Simulation summary

| formula | space group | case | theory | calculated band gap [eV] | measured |
|---|---|---|---|---|---|
| ZrTiS6 | - | sheet | GGA-PBEsol | 0.54 | - |
| Be3ZnO4 (beryllium zinc oxide) | Amm2 | (010)-oriented surface, 17.0 Å thick film | HSE06@PBE | 4.18 | - |
| In3GaAs4 (indium gallium arsenide) | Cm | - | GGA-PBE | 0.00 | In3GaAs4 (alloy, F-43m): band gap 0.57 eV (13 K, photoluminescence) |
| InBi (indium bismuthide) | P4/nmm | (100)-oriented surface, 4.9 Å thick film | GGA-PBEsol | 0.00 | - |
| perovskite MgGeO3 | Pnma | - | LDA | 3.02 | MgGeO3 (Pbca): optical gap 5.68 eV (polycrystal, 295 K, diffuse reflectance) |
| In8P3NAs4 | R3m | - | r²SCAN | 0.00 | - |
| SnGe | Pmm2 | - | SCAN | 0.00 | - |
| P2TaNbO8 | Immm | - | GGA-PBEsol | 0.00 | - |